With LDA, we obtain for CdZnSSe [P3m1, No. 156] (uniaxially strained by -3.6% along [0001], zero transverse strain) a theoretical energy gap of 1.3 eV. In the lab, Cd0.5Zn0.5S0.5Se0.5 (wurtzite, P63mc) shows a band gap of 2.45 eV (film, 300 K, optical transmission). With GGA-PBE, we obtain for YMn₆Al₆ [Immm, No. 71] a mean atomic volume of 15 Å³ per atom. Calculations on fcc iridium with GGA-PBEsol yield a density of electronic states g(E) within roughly 0.2 eV on either side of the Fermi level of 0.905 states/eV per atom, a ⟨v_F⟩ of 7.939 10⁵ m/s, a VRH shear modulus G of 242.3 GPa, a polycrystalline Young's modulus (Hill) of 602.6 GPa, a C11 of 648.9 GPa and a C12 of 262.5 GPa. In the lab, it shows a shear modulus of 220 GPa (298 K), a Young's modulus of 528 GPa, a C11 of 580 GPa (fcc, 298 K) and a C12 of 249 GPa (fcc). With PBE0, we obtain for neodymium oxybromide [Cmme, No. 67] (+1.5% [100] uniaxial strain) a theoretical energy gap of 5.2 eV.